Simulation summary

[PBE] hexagonal InCo4P [P-6m2, #187]: ρ_calc = 8.590 g/cm³, mean nearest-neighbour distance = 2.383 Å, lattice parameter a = 4.107 Å, lattice constant c = 5.048 Å, mean distance between the indium site and the 11 closest atoms = 2.586 Å
[r²SCAN] monoclinic RuTiO3 [Cc, #9]: ρ_calc = 6.358 g/cm³, mean nearest-neighbour distance = 1.962 Å, lattice parameter a = 8.749 Å, b-axis length = 4.756 Å, lattice constant c = 5.801 Å, ∠(a, c) of the conventional cell = 121.5 deg
[r²SCAN] orthorhombic AlW [Cmmm, #65]: ρ_calc = 11.52 g/cm³, mean nearest-neighbour distance = 2.687 Å, lattice parameter a = 3.263 Å, b-axis length = 4.361 Å, lattice constant c = 4.269 Å, mean distance between the tungsten site and the 12 closest atoms = 2.821 Å
[r²SCAN] epsilon-iron monosilicide [P2_13, #198], (001) plane strained biaxially by +1.6%: ρ_calc = 6.383 g/cm³, mean nearest-neighbour distance = 2.269 Å, shortest Si–neighbor distance in the first coordination shell = 2.269 Å, distance from Si to its farthest first-shell neighbor = 2.774 Å, strain perpendicular to the (001) plane = -0.981 %; vs measured: unstrained FeSi (P213): density = 6.1 g/cm³ (300 K)
[PBE] rhombohedral TiNi4Si3 [R3, #146]: ρ_calc = 6.288 g/cm³, mean nearest-neighbour distance = 2.388 Å, lattice parameter a = 6.189 Å, lattice constant c = 8.762 Å, mean distance between the titanium site and the 7 closest atoms = 2.572 Å
[PBE+D3(BJ)] rhombohedral Ca2O [R-3m, #166]: ρ_calc = 2.545 g/cm³, mean nearest-neighbour distance = 2.448 Å, lattice parameter a = 3.511 Å, lattice constant c = 17.63 Å, mean distance between the oxygen site and the 6 closest atoms = 2.448 Å
[PBEsol] rhombohedral Pb2ZrTiO6 (PZT 50/50) [R3m, #160]: ρ_calc = 8.109 g/cm³, mean nearest-neighbour distance = 2.050 Å, lattice parameter a = 5.703 Å, lattice constant c = 14.16 Å, shortest Pb–X distance (X any atom) = 2.443 Å
[PBEsol] orthorhombic Ce4Se3O4 [Amm2, #38]: ρ_calc = 7.093 g/cm³, mean nearest-neighbour distance = 2.455 Å, lattice parameter a = 8.506 Å, b-axis length = 3.836 Å, lattice constant c = 12.36 Å, mean distance between the cerium site and the 4 closest atoms = 2.350 Å; vs measured: density = 6.42 g/cm³ (X-ray density), a = 8.514 Å (single crystal, single-crystal X-ray diffraction, on the paper's own axes)
[LDA] hexagonal CuSrP [P6_3/mmc, #194]: ρ_calc = 5.160 g/cm³, mean nearest-neighbour distance = 2.591 Å, lattice parameter a = 4.025 Å, lattice constant c = 8.357 Å, mean distance between the strontium site and the 12 closest atoms = 3.125 Å; vs measured: a = 4.146, c = 8.376 Å (X-ray diffraction)
[PBE] MgCd2Sn3O6 [P3m1]: ρ_calc = 5.486 g/cm³, mean nearest-neighbour distance = 2.202 Å, lattice parameter a = 3.580 Å, lattice constant c = 19.12 Å, mean distance between the tin site and the 4 closest atoms = 2.359 Å
[r2SCAN+D3(BJ)] orthorhombic Sb2Te3 (antimony(III) telluride) [Immm, #71]: ρ_calc = 6.719 g/cm³, mean nearest-neighbour distance = 3.079 Å, lattice parameter a = 4.384 Å, b-axis length = 6.278 Å, lattice constant c = 22.50 Å, shortest Sb–X distance (X any atom) = 3.028 Å; vs measured: Sb2Te3 (R-3m): density = 6.44 g/cm³ (298 K)
[PBE] tetragonal ZnMgTe2 [P4/mmm, #123]: ρ_calc = 5.624 g/cm³, mean nearest-neighbour distance = 2.935 Å, lattice parameter a = 4.151 Å, lattice constant c = 5.911 Å, mean distance between the tellurium site and the 6 closest atoms = 2.942 Å
[r²SCAN] orthorhombic InY3N4 [Cmmm, #65]: ρ_calc = 6.397 g/cm³, mean nearest-neighbour distance = 2.400 Å
[r²SCAN] orthorhombic Bi2AlIn [Amm2, #38]: ρ_calc = 8.191 g/cm³, mean nearest-neighbour distance = 3.018 Å, lattice parameter a = 5.489 Å, b-axis length = 6.050 Å, lattice constant c = 6.835 Å, mean distance between the bismuth site and the 5 closest atoms = 3.049 Å
[LDA] tetragonal Zn2SiO4 (zinc silicate) [I-42m, #121]: ρ_calc = 4.431 g/cm³, mean nearest-neighbour distance = 1.723 Å, lattice parameter a = 4.662 Å, lattice constant c = 7.685 Å; vs measured: Zn2SiO4 (willemite, R-3): density = 4.04 g/cm³ (specific gravity of natural mineral)
[PBE] Zn3SeTe2 [P3m1]: ρ_calc = 5.331 g/cm³, mean nearest-neighbour distance = 2.578 Å, lattice parameter a = 4.273 Å, lattice constant c = 10.44 Å, mean distance between the zinc site and the 4 closest atoms = 2.616 Å
[LDA] rhombohedral MnHgSeTe [R-3m, #166]: ρ_calc = 8.844 g/cm³, mean nearest-neighbour distance = 2.680 Å, lattice parameter a = 3.484 Å, lattice constant c = 49.53 Å, mean distance between the mercury site and the 6 closest atoms = 3.327 Å
[PBEsol] rhombohedral AlBiO3 [R3, #146]: ρ_calc = 7.760 g/cm³, mean nearest-neighbour distance = 2.018 Å, lattice parameter a = 5.518 Å, lattice constant c = 13.83 Å, mean distance between the bismuth site and the 6 closest atoms = 2.367 Å; vs measured: AlBiO3 (perovskite, R3c): density = 8.201 g/cm³ (from unit-cell volume)
[PBEsol] SrHfO3 [R3m]: ρ_calc = 7.586 g/cm³, mean nearest-neighbour distance = 2.187 Å, lattice parameter a = 5.790 Å, lattice constant c = 7.104 Å, mean distance between the hafnium site and the 6 closest atoms = 2.049 Å; vs measured: SrHfO3 (perovskite): density = 7.74 g/cm³ (from unit-cell volume)
[PBEsol] tetragonal Zn3MgTe4 [I-42m, #121]: ρ_calc = 5.203 g/cm³, mean nearest-neighbour distance = 2.646 Å, lattice parameter a = 6.159 Å, lattice constant c = 12.30 Å, mean distance between the tellurium site and the 4 closest atoms = 2.667 Å
[rev-vdW-DF2] hexagonal ReNbTe4 [P-6m2, #187]: ρ_calc = 8.442 g/cm³, mean nearest-neighbour distance = 2.754 Å, lattice parameter a = 3.652 Å, lattice constant c = 13.45 Å, mean distance between the niobium site and the 6 closest atoms = 2.798 Å
[PBE+D3(BJ)] monoclinic Sn2TiZrS8 [P2/m, #10]: ρ_calc = 4.099 g/cm³, mean nearest-neighbour distance = 2.510 Å, lattice parameter a = 5.658 Å, b-axis length = 3.585 Å, lattice constant c = 12.65 Å, ∠(a, c) of the conventional cell = 91.45 deg
[PBEsol] tetragonal SnZrSr2O6 [I4/m, #87]: ρ_calc = 5.934 g/cm³, mean nearest-neighbour distance = 2.167 Å, lattice parameter a = 5.713 Å, lattice constant c = 8.251 Å, mean distance between the tin site and the 6 closest atoms = 2.059 Å
[PBE] trigonal Nb2AlAsS4 [P-3m1, #164]: ρ_calc = 4.582 g/cm³, mean nearest-neighbour distance = 2.451 Å, lattice parameter a = 3.268 Å, lattice constant c = 16.30 Å, mean distance between the aluminum site and the 2 closest atoms = 2.399 Å